Computed values

crystal  symmetry  system  method  atomic volume [Å3/atom]  experiment
LaIrH₆  No. 166  under biaxial strain of +1.2% in the (112̄0) plane  vdW-DF3-opt1  9.3  -
LiAgGa2S4  I-4  -  r²SCAN+D3(BJ)-ATM  20.5  -
La₂Ag₂O₅  No. 12  under an applied pressure of 2 GPa  PBEsol  14.6  -
In₂Sc₃P₄N  No. 8  -  PBEsol  18.3  -
CsCdP  No. 194  -  PBEsol+D3(BJ)  30.1  -
CdHgC4N4S4  I-4  -  r²SCAN+SOC  20.5  -
MnRuNiAl  No. 216  +0.75% strain applied along the [001] axis  r²SCAN  12.7  -
Ni₃In  No. 194  -2.4% strain applied along the [11̄00] axis  r²SCAN+rVV10  12.4  -
MoCoRh₅Ga  No. 47  -  HSEsol  13.0  -
PtAu₂In  No. 119  -  r²SCAN+SOC  17.4  -
wurtzite-derived Mg₂PN₃  -  -  MACE-MPA-0 (machine-learned potential)  11.0  volume = 10.87 Å³/atom (diffraction)
ordered Ge₀.₇₅Si₀.₂₅  No. 156  -  GFN1-xTB (tight binding)  23.6  -